First-principles data

Formula, Symmetry, Case, experiment, Functional, Remark, Computed min. direct gap [eV]
rhombohedral ScGa2AlO6, "R3, rhombohedral", -, -, LDA, -, 3.711
tetragonal Hf3SnO8, "P-4m2, tetragonal", pressurized to 12 GPa, -, HSE03, -, 4.112
3R-MoS2, -, -, -, rev-vdW-DF2, -, 1.778
hexagonal MoSeTe, "P-6m2, hexagonal", "(0001) plane strained biaxially by -2.25%, remaining dimensions unchanged", -, GGA-PBE, -, 0.832
hexagonal CdLa2P2Te, "P-6m2, hexagonal", -, -, HSE06@PBE, -, 2.306
monoclinic LuScSi2O7, "C2, monoclinic", -, -, GGA-PBE, -, 4.766
rhombohedral Zn5S4Se, "R3m, rhombohedral", uniaxially strained by +1% along [0001], -, revTPSS, -, 1.753
CsNaF2, P4/mmm, -, -, HSE06@PBE, -, 6.071
orthorhombic Pb2BiNbO6, "Amm2, orthorhombic", -, -, LAK, -, 2.369
rhombohedral GaAlO3, "R-3, rhombohedral", +2.4% axial strain along [0001] at fixed cross-section, "GaAlO3 (alloy, R-3c): band gap = 6.45 eV (film, XPS energy-loss onset)", HSE06@PBE, -, 5.282
Pb5STe4, I4/mmm, +2.25% shear strain between [001] and [100], -, GGA-PBE, -, 0.480
SnMgO2, -, "nanosheet, in-plane strain: +1%, biaxial", -, HSE06@PBE, -, 3.272
4H-GeC, -, "(0001) plane strained biaxially by +2%, remaining dimensions unchanged", -, r²SCAN, -, 2.880
hexagonal BN, -, under biaxial strain of +0.75% in the (0001) plane, "BN (hexagonal (layered), P63/mmc): smallest direct gap = 6.42 eV (film, 300 K, photocurrent excitation spectroscopy)", r2SCAN+rVV10, -, 4.084
T2-MgAl2C2, -, -, -, WC, -, 2.951
orthorhombic Pb4SSeTe2, "Pmm2, orthorhombic", -, -, HSE06, "doubtful: the step to a band edge, which was taken from another method's bands, may not hold here", 1.023
monoclinic MgZnSi2N4, "Pc, monoclinic", uniaxially strained by -1.2% along [010], -, vdW-DF2, -, 4.432
monoclinic CdZnW2O8, "P2, monoclinic", under biaxial strain of +1.5% in the (010) plane, -, HSE06@PBE, -, 4.770
rhombohedral SrLi4CTe, "R3m, rhombohedral", pressurized to 3 GPa, -, r2SCANh, -, 1.230
zinc-blende BeS, F-43m, -3% uniaxial strain along [001], -, GGA-PBE, -, 5.518
monoclinic ZnAl2P2I2, "C2, monoclinic", under biaxial strain of +1% in the (001) plane, -, PW91, -, 1.512
hexagonal Li6PBi, "P-6m2, hexagonal", under biaxial strain of +0.75% in the (0001) plane, -, GGA-PBE, -, 1.093
tetragonal ZnSn3O4, "P4mm, tetragonal", pressurized to 3 GPa, -, PBE+D3(BJ)+U, -, 1.009
monoclinic Mo4SSe7, "Cm, monoclinic", pressurized to 3 GPa, -, PBE0@PBE, -, 2.203